Calculated properties

LuAuO2 [P6_3/mmc, hexagonal] by LDA (VWN) => theoretical band gap 2.37 eV
LaFeF6 [Fm-3m], +1.6% biaxial strain in the (110) plane by PBEsol+U => theoretical band gap 4.06 eV
CaFAt [P4/nmm, tetragonal] by HSE06+D3 => theoretical band gap 3.95 eV
stannite Cu2CdSiTe4, +0.5% equibiaxial strain in (001) by B3LYP+SOC => theoretical band gap 1.12 eV
Ca3NiAl3Si2 [P-62m] by OFR2 => theoretical band gap 0.00 eV
B2NP [P-4m2, tetragonal], [001] axis strained uniaxially by -1% by DFT-HSE06 => theoretical band gap 1.43 eV
strontium dibromide [Fm-3m, cubic], constrained to the BaBr2 lattice by rSCAN => theoretical band gap 4.41 eV
TiMo2Pt [F-43m, cubic] by TPSS => theoretical band gap 0.00 eV
SrSiN2 [I-42d] by B3PW91 => theoretical band gap 4.99 eV; vs experimental value: SrSiN2 (P21/c): band gap 4.2 eV (powder, diffuse reflectance)
ScIn2AlN4 [P2/m, monoclinic] by DFT-PBEsol => theoretical band gap 0.96 eV
Sn3Se2I2 [C2/m, monoclinic], constrained to the Sn3S2I2 lattice by Hartree-Fock => theoretical band gap 5.04 eV
Cu2ZnGeS3Te [Cm, monoclinic], strained +3% in shear between [001] and [010] by DFT (LDA) (remark: doubtful: the gap is so narrow that the bands may be crossed or inverted) => theoretical band gap 0.12 eV
TiAl5 [Cm] by r2SCAN+D3(BJ)+SOC => theoretical band gap 0.00 eV
TaRu3Al2 [P4/mmm, tetragonal], constrained to the TaRu3In2 lattice by DFT-HSE06 => theoretical band gap 0.00 eV
Ag2Al7 [P-31m, trigonal] by HISS => theoretical band gap 0.00 eV
chalcopyrite magnesium silicon diphosphide by DFT (LDA) => theoretical band gap 1.13 eV; vs experimental value: band gap 2.34 eV (chalcopyrite, UV-vis-NIR transmittance)